Simulation summary

Compound & Space group & Method & Energy of formation [eV per atom] & expt. \\
\hline
scheelite SrWO$_{4}$ & - & r2SCAN+rVV10 & -2.9 & formation enthalpy -1639 kJ/mol (298 K, Barin's thermochemical tables) \\
ordered BiTa$_{0.0625}$Nb$_{0.9375}$O$_{4}$ & P1, no. 1 & DFT (r2SCAN) & -2.3 & - \\